GW (G₀W₀@PBE) run on cubic BaZrO3 in Pm-3m, started as P4mm finished: calculated smallest direct gap = 4.789 eV [experimental value: smallest direct gap = 5.3 eV (cubic perovskite, Γ-Γ)]
revPBE run on wurtzite ZnTe in P63mc finished: shear modulus (VRH average) = 21.13 GPa, Young's modulus (Voigt–Reuss–Hill average) = 54.01 GPa, elastic modulus C11 = 70.81 GPa, elastic modulus C12 = 29.02 GPa, elastic modulus C13 = 20.52 GPa [experimental value: ZnTe (F-43m): shear modulus = 23.4 GPa, Young's modulus = 61.1 GPa]
PBEsol run on Pt3NiCu8 in Pmmm finished: V/N = 12.3 Å^3/atom
LDA run on monoclinic Y2ScInN4 in #12, biaxially strained by +1% in the (100) plane finished: V/N = 12.9 Å^3/atom